Computed values

hybrid DFT (HSE06) run on Ca3As2P (space group P-62m) finished: calculated widest gap near the Fermi level = 0.490 eV, calculated gap between filled and empty levels = 0.490 eV
hybrid DFT (HSE06) run on Br1 Cl3 Cu1 Fe1 (space group P1), neutral Br-site vacancy, 24-site supercell (remark: doubtful) finished: calculated widest gap near the Fermi level = 1.138 eV
DD-RSH-CAM run on β-SrGeP₂O₈, Sn substitutional on P, sublattice concentration 1/8 (remark: doubtful) finished: calculated widest gap near the Fermi level = 6.041 eV
r2SCAN+D3(BJ) run on Li2TlSbBr6 (space group R-3) finished: calculated widest gap near the Fermi level = 2.695 eV, calculated gap between filled and empty levels = 2.695 eV
HSE03 run on selenium(IV) oxide (space group Pmc2₁), Ga substitutional on Se (site 2 of 2), sublattice concentration 1/8 (remark: doubtful) finished: calculated widest gap near the Fermi level = 2.906 eV
hybrid DFT (HSE06) run on gadolinium niobate (space group C2/c), Re substitutional on Nb, Re doping level: 12.5% (remark: doubtful) finished: calculated widest gap near the Fermi level = 2.466 eV; vs expt.: undoped GdNbO4 (monoclinic fergusonite, C2/c): band gap 4.93 eV (powder, UV-vis diffuse reflectance)
hybrid DFT (HSE06) run on Sr2FeTaO6 (space group Fm-3m) (remark: not the ground state) finished: calculated widest gap near the Fermi level = 2.791 eV, calculated gap between filled and empty levels = 2.791 eV, largest spin moment on one atom = 4.242 μB; vs expt.: Sr2FeTaO6 (alloy, Pnma): band gap 2.08 eV (nanostructure, diffuse reflectance)
PBEsol+SOC run on ramsdellite TiO2 (space group Pnma) finished: calculated widest gap near the Fermi level = 2.542 eV, calculated gap between filled and empty levels = 2.542 eV; vs expt.: TiO2 (anatase, I41/amd): band gap 3.2 eV (bulk)